Computed values

Q: What does LAK give for sillenite-type Bi$_{12}$SiO$_{20}$ (geometry optimized with r2SCAN)?
A: The theoretical E$_{gap}$ is 3.03 eV.
Experiment gives Bi12SiO20 (I23) a band gap of 3.25 eV (sillenite, single crystal).

Q: What does DD-r²SCANH with spin-orbit coupling give for LiSrBO3 (space group P21/c) (on the r2SCAN structure)?
A: The theoretical E$_{gap}$ is 8.29 eV.
As measured, LiSrBO3 (P21/c) has an optical gap of 5.81 eV (powder, sol-gel phosphor host, Gd-doped samples studied, diffuse reflectance).

Q: What does optB86b-vdW give for CsGdHgSe3 (space group Cmcm)?
A: The theoretical E$_{gap}$ is 1.28 eV.
Measurements on CsGdHgSe3 (Cmcm) find a band gap of 2.53 eV (orthorhombic, single crystal, (001) face).

Task: estimate the B3LYP result for CdSb-type ZnAs.
Answer: theoretical E$_{gap}$ 1.15 eV
As measured, ZnAs (Pbca) has a band gap of 0.9 eV (diffuse reflectance).

Task: estimate the B3LYP result for rock-salt LiCl (space group Fm-3m).
Answer: theoretical E$_{gap}$ 7.98 eV
In experiments on it, the band gap is 9.4 eV (NaCl structure).

Task: estimate the r²SCAN0 result for BiBa$_6$B$_3$S$_{12}$ (space group #14) (at the r2SCAN+rVV10 geometry).
Answer: theoretical E$_{gap}$ 4.38 eV

Task: estimate the MS2 result for rhombohedral S.
Answer: theoretical E$_{gap}$ 3.00 eV
As measured, S (Fddd) has a band gap of 2.6 eV (300 K).

Q: What does HSE06+D3 give for delafossite InAgO$_2$?
A: The theoretical E$_{gap}$ is 1.70 eV.
In the lab, InAgO2 (R-3m) shows a band gap of 1.9 eV (α, delafossite).

Task: estimate the PBE0 result for Mn$_3$Sm$_2$Sb$_4$S$_{12}$ (space group #12) (geometry optimized with r2SCAN) (remark: 4f levels left out).
Answer: theoretical E$_{gap}$ 2.30 eV
In the lab, it shows an optical gap of 1.5 eV.

Task: estimate the HSE06+D3 result for La3CuGeSe7 (space group P63).
Answer: theoretical E$_{gap}$ 2.13 eV
Experiment gives it a band gap of 2.0 eV (hexagonal, approximate value).

Q: What does PBE0 give for Cd4P2I3 (space group Pbca)?
A: The theoretical E$_{gap}$ is 2.97 eV.

Q: What does G0W0 from HSE06 give for manganosite (MnO) (after r2SCAN+U structural relaxation)?
A: The theoretical E$_{gap}$ is 3.67 eV.
In experiments on it, the band gap is 3.9 eV.

Task: estimate the DFT-r2SCAN result for Y3Fe5O12 (space group Ia-3d).
Answer: theoretical E$_{gap}$ 1.52 eV
Experimentally, Y3Fe5O12 (Ia-3d) has a band gap of 2.8 eV.

Task: estimate the G0W0 from r²SCAN, plus r²SCAN's shift by spin-orbit coupling result for In$_2$MgS$_4$ (space group #74) (geometry optimized with r2SCAN).
Answer: theoretical E$_{gap}$ 2.27 eV

Task: estimate the an optimally tuned hybrid with spin-orbit coupling result for crocoite (CrPbO$_4$) (geometry optimized with r2SCAN).
Answer: theoretical E$_{gap}$ 3.07 eV
As measured, it has a band gap of 2.3 eV (monazite, monoclinic P21/n, optical absorption).

Task: estimate the vdW-DF-cx result for alpha-MnS (space group #225).
Answer: theoretical E$_{gap}$ 0.00 eV

Q: What does vdW-DF2 give for argyrodite-type Ag$_7$AsS$_6$?
A: The theoretical E$_{gap}$ is 0.26 eV.

Q: What does OFR2 give for GaF$_3$ (space group #167)?
A: The theoretical E$_{gap}$ is 5.27 eV.
Measurements on it find a band gap of 9.6 eV (rhombohedral).

Q: What does an optimally tuned hybrid with spin-orbit coupling give for Ba3Sr2Ti5O15 (space group C2/m) (on the r2SCAN structure)?
A: The theoretical E$_{gap}$ is 3.42 eV.
Measurements on Ba0.6Sr0.4TiO3 (alloy, Pm-3m) find an optical gap of 3.1 eV (ceramic, UV-vis absorption).

Q: What does B3LYP give for YCsTe$_3$O$_8$ (space group #148)?
A: The theoretical E$_{gap}$ is 5.08 eV.

Task: estimate the HSEsol result for In$_2$La$_2$BaS$_7$ (space group #55).
Answer: theoretical E$_{gap}$ 2.08 eV

Task: estimate the r²SCANh result for ZrSiO4 (space group I41/amd).
Answer: theoretical E$_{gap}$ 6.22 eV
Measurements on it find a band gap of 6.5 eV (body-centred tetragonal, approximate experimental value).

Task: estimate the DFT-HSE06 result for EuF$_3$ (space group #62).
Answer: theoretical E$_{gap}$ 4.95 eV

Q: What does DD-r²SCANH with spin-orbit coupling give for AgCd2GaS4 (space group Pmn21) (on the r2SCAN structure)?
A: The theoretical E$_{gap}$ is 2.67 eV.
When it is measured, the optical gap is 2.15 eV (orthorhombic, 300 K).